DFT results

cubic perovskite NbCaO₃ was studied in MACE-MPA-0 (machine-learned potential), where its cell volume per atom equals 13 A^3/atom.
Within HSE06@PBE, InAl2N3 (P63mc) (+3.38% shear strain between [1-100] and [0001]) is found to have a calculated band-gap energy of 2.4 eV.
Within DFT-PBEsol, TiHfSrBaO₆ (P4/nmm) (-0.75% biaxial strain parallel to (001)) is found to have a ΔE vs. the undeformed cell of 2.001 meV/atom and an average in-plane normal stress (+ tensile, − compressive) of -3.023 GPa.
AlLiO₂ (P6₃/mmc) was studied in SevenNet-0 (machine-learned potential), where its ΔE relative to P3m1 equals -26.28 meV/atom.
Within DFT-PBE, Li2TaNbO6 (R-3) (+3% biaxial strain in the (0001) plane, other dimensions held) is found to have a ΔE vs. the undeformed cell of 16.37 meV/atom and an average in-plane normal stress (+ tensile, − compressive) of 7.835 GPa.
Within DFT-r2SCAN, BiAlSr₂O₆ (Fm3̄m) (remark: doubtful: it includes the strain energy of another functional's geometry) is found to have a heat of formation of -2.5 eV/atom.
Within PET-OMAD-S (machine-learned potential), AlRu₂Nb (P4/mmm) (+6.75% shear, axes [110] and [001]) is found to have a ΔE vs. the undeformed cell of 21.76 meV/atom and a τ_shear of 7.245 GPa.
AlTi₂N MAX phase (+0.5% biaxial strain parallel to (101̄0)) was studied in DFT-PBE, where its DOS within ~0.2 eV of EF equals 0.471 states/eV per atom.
Within DFT-PBE, PbBaS₂ (R3̄m) (uniaxially strained by -3% along [112̄0]) is found to have a calculated lowest direct bandgap of 1.879 eV.
Within PBE+D3, B2AlP2As (P3m1) (+2.4% uniaxial strain along [0001]) (remark: without LO-TO splitting) is found to have a highest Γ-point phonon frequency of 722 1/cm.
Within RPBE, CoIr2Si6 (P-3m1) is found to have a DOS within ~0.2 eV of EF of 0.319 states/eV per atom.
Al₈CuNi₆Pt (Pmmm) (-1.5% uniaxial deformation along [001], cell otherwise fixed) was studied in DFT (LDA), where its mean nearest-neighbor separation equals 2.459 Å, its d_min(Ni–first shell) equals 2.432 Å and its longest Ni–neighbour distance in the first coordination sphere equals 2.463 Å.
Al₄Co₂RhRu (Pmm2) (uniaxially strained by +0.5% along [001]) was studied in MACE-MPA-0 (machine-learned potential), where its ΔE vs. the undeformed cell equals 0.284 meV/atom and its uniaxial stress (tension positive) equals 1.451 GPa.
Within HSE06@PBE, AlGaIn₂O₆ (Cm) is found to have a calculated band-gap energy of 2.8 eV.
Within DFT (LDA), BiSbS₃ (Cm) is found to have a heat of formation of -0.3 eV/atom.
Mg₂Sb (Fm3̄m) was studied in DFT-PBEsol, where its lowest zone-center optical phonon frequency (negative if imaginary) equals 168.2 1/cm.
SnPb (P4/mmm) was studied in DFT-PBEsol, where its cell volume per atom equals 30 A^3/atom.
Y3Sc2GaN6 (P3m1) was studied in DFT-PBE, where its directionally averaged hole effective mass (harmonic mean) equals 0.516 m₀.
A sheet of Sc2P2SeS3Te2 was studied in DFT-PBEsol (remark: doubtful), where its IP equals 6.1 eV.
Within DFT-PBEsol, SnPb4SeTe4 (R3m) is found to have a heat of formation of -0.4 eV/atom.
A nanosheet of ReTiS₄ was studied in DFT (LDA) (remark: doubtful: it includes the strain energy of another functional's geometry), where its heat of formation equals -1.0 eV/atom.
Within SevenNet-l3i5 (machine-learned potential), Ga₃PdSr (Cmcm) (uniaxially strained by +3% along [100]) (remark: doubtful: it relaxed to a cell whose proportions differ from the given one's by over 8%) is found to have a ΔE vs. the undeformed cell of 1.627 meV/atom and a uniaxial stress (tension positive) of 0.811 GPa.
Within DFT-PBEsol, Al₃InO₆ (R32) (+1% biaxial strain parallel to (0001)) is found to have a perpendicular strain ε⊥ along the (0001) normal of -0.612 %.
hexagonal-diamond Ge (P6₃/mmc) (uniaxially strained by -0.5% along [112̄0]) was studied in PET-MAD-S 1.6 (machine-learned potential), where its cell volume per atom equals 23 A^3/atom. In the lab, unstrained Ge (Fd-3m) shows a volume of 22.63 Å³/atom (diffraction).
MgMn6Sn6 (P6/mmm) (spins alternating (10-11) planes) was studied in DFT-PBEsol, where its net magnetization equals 0.0 Bohr magnetons per atom.
ZnBeSeTe (P3m1) (-3% biaxial strain parallel to (0001)) was studied in RPBE, where its directionally averaged hole effective mass (harmonic mean) equals 0.300 m₀.
AlZn₂V (P4/mmm) (-1% biaxial strain parallel to (100)) was studied in DFT (LDA), where its calculated band-gap energy equals 0.0 eV.
Within HSE06@PBE, NbTaK₂O₆ (P4/mmm) (under 8 GPa) is found to have a calculated lowest direct bandgap of 3.952 eV.
Within PET-MAD-S 1.6 (machine-learned potential), Bi₂Mo₃Zr₃ (R32) (-3% biaxial strain parallel to (0001)) is found to have a ΔE vs. the undeformed cell of 31.42 meV/atom and an average in-plane normal stress (+ tensile, − compressive) of -9.113 GPa.
Ti₂Zr₂Fe₄Ge₇ (Fmm2) was studied in DFT-PBE, where its maximum atom-resolved spin moment equals 1.410 μ_B.
Mg₃PbSe₂Te₂ (Cm) was studied in PW91, where its calculated lowest direct bandgap equals 2.125 eV.
Within PET-OMat-S (machine-learned potential), InCdGaO₄ (R3m) (under 7.5 GPa) is found to have a lowest zone-center optical phonon frequency (negative if imaginary) of 61.38 1/cm.